First-principles data

1. monoclinic Pt3Sn4 (C2/m): r2SCAN+SOC (remark: doubtful: it includes the strain energy of another functional's geometry) formation energy -0.4 eV per atom
2. tetragonal Li2TlI3 (P-4m2): SCAN (remark: doubtful) hole mass (harmonic mean over directions) 1.152 m_e
3. tetragonal PtS (P42/mmc), (110) biaxial strain, ε = -1.6%: r2SCAN calculated band gap 0.9 eV [expt.: unstrained PtS (P42/mmc): optical gap = 0.8 eV (298 K)]
4. tetragonal Ag2GaInS4 (I-4): HSE06 calculated smallest direct gap 1.861 eV
5. Sc2O2S (P-3m1): MVS hole mass (harmonic mean over directions) 0.745 m_e
6. tetragonal Li2TlGaTe4 (I-4), uniaxial ε_[001] = +2%, ε⊥ = 0: r2SCAN static dielectric constant 12
7. tetragonal Hf2SnSb3 (P-4m2), (100) biaxial strain, ε∥ = +2.25%, ε⊥ = 0: PBEsol calculated band gap 0.0 eV
8. 8H-ZnS (P63mc), at 6 GPa: HSE06 calculated band gap 3.7 eV [expt.: ZnS (8H, P63mc) at ambient pressure: band gap = 3.83 eV]
9. hexagonal BaAgSb (P63/mmc): r2SCAN volume 32 Å³ per atom [expt.: volume = 30.99 Å³/atom (diffraction)]
10. trigonal Na3ClBr2 (P-3m1), under 0.5 GPa: LDA (remark: without LO-TO splitting) highest zone-center phonon frequency 232 cm⁻¹
11. Zr4CuGa (I422): PBEsol density of states within about 0.4 eV of the Fermi level 1.054 states/eV per atom
12. hexagonal Zr2Ga (P63/mmc): vdW-DF-C09 lowest optical phonon at the zone centre (negative if imaginary) 99.49 cm⁻¹
13. cubic BaSrScAsO6 (F-43m): r2SCAN static dielectric constant 24
14. Ca3SiO (Pm-3m): PBEsol highest zone-centre vibration of the computed cell 394.8 cm⁻¹
15. tetragonal PtPd2Al (I4/mcm): BEEF-vdW formation energy -0.6 eV per atom
16. monoclinic Ra2YBiO6 (C2/m): BEEF-vdW formation energy -2.5 eV per atom
17. CaSc2Pt3 (P4/mmm): optB88-vdW (remark: doubtful: it includes the strain energy of another functional's geometry) formation energy -1.2 eV per atom
18. orthorhombic Sc8In2AlGa (Imm2): optB86b-vdW density of states within about 0.4 eV of the Fermi level 1.171 states/eV per atom
19. tetragonal CdHgS2 (I-42d), (100) biaxial strain, ε = +1.5%: SevenNet-0+D3(BJ) (machine-learned potential) volume 26 Å³ per atom
20. monoclinic RbKP2F8 (C2), at the lattice parameters of RbKAs2F8: HSE06 calculated smallest direct gap 6.410 eV
21. Hf2Nb2C3N (Pmmm): PBEsol (remark: without LO-TO splitting) highest zone-center phonon frequency 702 cm⁻¹
22. cubic Sc2RuCo (Fm-3m): PBEsol+DMFT calculated band gap 0.0 eV
23. In3BNSb3 (R3m): PET-OMat-S (machine-learned potential) shear modulus (Hill average) 14.10 GPa, Young's modulus (Hill average) 38.15 GPa, elastic constant C11 51.11 GPa, elastic constant C12 26.36 GPa, elastic constant C13 45.46 GPa, elastic constant C33 100.5 GPa
24. V3Pd2 (I4/mmm): r2SCAN resistivity from phonons at 300 K (in the basal plane) 18.07 μΩ cm, resistivity from phonons at 300 K (along c) 40.85 μΩ cm, electron-phonon coupling constant λ 0.427, electrons' mean free path at 300 K 5.522 nm
25. TiSi3C4 (P-4m2), at 8 GPa: AK13 calculated smallest direct gap 2.001 eV
26. tetragonal HfZn2Si (P4/mmm): HSE06 formation energy -0.3 eV per atom
27. rhombohedral NaSr2LiCl6 (R3): r2SCAN volume 27 Å³ per atom
28. rhombohedral MgCN2 (R-3m), [11-20]–[1-100] shear strain: +2.25%: AM05 calculated smallest direct gap 4.587 eV
29. CsRbNa2S2 (P4mm): SG4 mean electron effective mass 0.28 electron masses
30. Cs2LiAg3F6 (C2), on the lattice of Cs2Na3LiF6: HSE06 calculated smallest direct gap 3.420 eV
31. orthorhombic Hg2CdTe3 (Imm2): PBEsol volume 34 Å³ per atom
32. trigonal Cd2Al2Se5 (P-3m1): TM calculated smallest direct gap 0.820 eV